First-principles data

## AgAuSe (P2₁/m)
r²SCAN results
mass per unit volume: 9.46 g/cm³
cohesive energy per atom: 3.04 eV/atom

## ScTi₄N₄ (I4/m)
r²SCAN results
bulk modulus B_0: 227 GPa

## CuSeO₄ (P1̄)
r²SCAN+U+rVV10 results
maximum local magnetic moment: 0.74 μB
saturation magnetization: 0.00 T
energetic preference for ferromagnetism over the lowest-lying alternative ordering: -1 meV per magnetic atom
experimental value: CuSeO4 (Pnma): ordered moment = 0.9 μB (for Cu, 7.2 K)

## NaLa2Pt3As3 (R-3c)
r²SCAN results
formation energy per atom: -1.15 eV/atom

## Ni4Cu4GaAl7 (P4mm)
r²SCAN results
formation energy per atom: -0.43 eV/atom

## Sr₄Ru₄O₁₁ (Pm), (010) surface
r²SCAN results
r2SCAN E_ads(H₂, molecular): -0.10 eV

## Nb₇Ge₂C₆ (R3̄m)
r²SCAN results
shear modulus of elasticity: 130 GPa
E-modulus: 329 GPa

## La3Sb2Te3 (P63/mcm), face: (0 0 1)
PBEsol, with faces that a learned potential relaxed and DFT didn't results
5 nm particle formation energy from slabs optimized with a machine learning potential rather than DFT: -1.151 eV/atom

## Be₉C₃N₂ (Pnnm)
r²SCAN results
mass per unit volume: 2.54 g/cm³
formation energy with respect to competing phases: 45 meV per atom
cohesive energy per atom: 5.33 eV/atom

## Pb₂MnO₄ (P4₂/mbc)
HSE06 results
calculated minimum direct band gap: 1.84 eV

## ordered GeTe₀.₅Se₀.₅ (R3m), (101̄7) surface
r²SCAN+rVV10 results
surface energy σ: 0.38 J/m2

## LiCuAl (P3̄m1)
r²SCAN results
formation energy per atom: -0.14 eV/atom

## PrNiRhAs₂ (P4/nmm), (102) surface
r²SCAN results
E_vac − E_F: 3.95 eV

## KSrHfTaN₄ (P2/m)
HSE06 results
calculated band gap E_g: 1.74 eV

## WO(P₂O₇) (C2/m)
r²SCAN+rVV10 results
net magnetic moment μ: 0.00 μB per atom

## BaLuCuSe₃ (Cmcm)
r²SCAN results
shear modulus of elasticity: 29 GPa
E-modulus: 74 GPa

## Na₃Li(SO₄)₂ (P1̄)
r²SCAN+rVV10 results
formation energy per atom: -2.01 eV/atom

## Y₂CClF (P3m1)
r²SCAN+rVV10 results
net magnetic moment μ: 0.00 μB per atom

## Th₂NiN (Cmcm)
LDA results
bulk modulus B_0: 136 GPa

## HfZr3N2 (P-3m1)
r²SCAN results
remark: the magnetic order is undecided
maximum local magnetic moment: 0.06 μB
saturation magnetization: 0.09 T
unsigned degree of spin polarisation at E_F: 20 %

## TiOs3Si2 (P-3m1)
r²SCAN results
net magnetic moment μ: 0.00 μB per atom

## Cu₃B₇O₁₂ (F4̄3c)
r²SCAN+U results
shear modulus of elasticity: 46 GPa
E-modulus: 121 GPa

## V₁₁S₁₆ (P1̄), (001) surface
r²SCAN results
r2SCAN E_ads(H₂O, molecular): -0.69 eV

## MnP-type PtGe (Pnma)
r²SCAN+rVV10 results
formation energy per atom: -0.47 eV/atom
experimental value: formation enthalpy = -91 kJ/mol (by direct synthesis calorimetry)